| Crystal | Symmetry | System | observed | Method | Remark | E_f [eV per atom] |
|---|---|---|---|---|---|---|
| LaMg4Si3 | P4/mmm | - | - | DFT-PBE | doubtful: it includes the strain energy of another functional's geometry | -0.31 |
| Ca3YCrO6 | R-3c | - | - | PBE+U | - | -3.21 |
| Ru3Pt2Ni3 | P4mm | - | - | rSCAN | doubtful: it includes the strain energy of another functional's geometry | 0.04 |
| MnFe3 | R-3m | - | - | AM05 | doubtful: it includes the strain energy of another functional's geometry | 0.06 |
| Sn3Ge3N8 | C2 | - | - | PET-OMAD-S (machine-learned potential) | - | 0.05 |
| MgIn2N2F2 | F-43m | - | - | PW91 | doubtful: it includes the strain energy of another functional's geometry | -1.11 |
| zinc-blende GaN | - | - | GaN (P63mc): formation enthalpy -37.7 kcal/mol (standard heat of formation extracted from N2 equilibrium pressure curve, equilibrium N2 pressure) | r2SCAN+D3(BJ) | doubtful: it includes the strain energy of another functional's geometry | -0.65 |
| MgCdSSe | R3m | - | - | DFT-PBEsol | - | -0.93 |
| MoSi2C3 | P3m1 | - | - | TPSS | - | 0.05 |
| ScGe2SbTe5 | P3m1 | - | - | DFT-PBE | doubtful: it includes the strain energy of another functional's geometry | -0.40 |
| Cr3MnSi4 | R3 | - | - | LAK | doubtful: it includes the strain energy of another functional's geometry | 0.00 |
| LiH4BiO4 | P2/m | - | - | MACE-MPA-0 (machine-learned potential) | doubtful: it includes the strain energy of another functional's geometry | -1.30 |
| Fe5Pt3 | Cmmm | - | - | DFT-PBE | - | -0.14 |
| As6SSe4Te4 | - | sheet | - | DFT (r2SCAN) | - | -0.04 |
| MgGe2SnS5 | P3m1 | - | - | DFT (LDA) | - | -0.59 |
| SnVS2Te2 | P-6m2 | - | - | DFT (LDA) | doubtful: it includes the strain energy of another functional's geometry | -0.34 |
| CoPtAl2 | Pmc2_1 | - | - | PET-OMat-S (machine-learned potential) | - | -0.61 |
| Cd2SnO4 | Pbam | - | - | DFT-PBE | - | -1.31 |
| SrTaNb2O6 | Amm2 | - | - | DFT (r2SCAN) | doubtful: it includes the strain energy of another functional's geometry | -2.50 |
| InGaSe2 | R3m | - | - | PBEsol+D3(BJ) | - | -0.46 |
| Hg2BiBr | P3m1 | - | - | MACE-MPA-0 (machine-learned potential) | - | -0.13 |
| YTaO4 | P-4m2 | - | YTaO4 (M' monoclinic, P2/c): formation enthalpy -2067 kJ/mol, or -3.571 eV/atom (powder, 298 K, oxide melt solution calorimetry with literature oxide enthalpies) | DFT (r2SCAN) | doubtful: it includes the strain energy of another functional's geometry | -3.36 |
| B3P2Sb | Cmc2_1 | - | - | DFT-PBEsol | - | -0.06 |
| BiScO3 | R3m | - | - | DFT-PBEsol | doubtful: it includes the strain energy of another functional's geometry | -2.39 |
| GaInO3 | R-3 | - | - | DFT-PBEsol | - | -1.76 |
| Ag2CuSb | Pmn2_1 | - | - | DFT-PBEsol | - | 0.08 |
| Sc5InN6 | P4/mmm | - | - | PET-OMat-S+D3(BJ) (machine-learned potential) | - | -1.74 |
| wurtzite ZnSe | P6_3mc | - | ZnSe (F-43m): formation enthalpy -163.18 kJ/mol | PET-OMat-S+D3(BJ) (machine-learned potential) | - | -0.65 |
| CdSb2 | Pna21 | - | - | PET-OMat-S (machine-learned potential) | - | 0.01 |
| paraelectric hexagonal YMnO3 | P6_3/mmc | - | - | DFT-PBE | - | -2.66 |
| CuI2 | P4/mmm | - | - | PBE+D3(BJ) | - | -0.08 |
| Zr3CoNi4Si4 | Pm | - | - | DFT (r2SCAN) | - | -0.73 |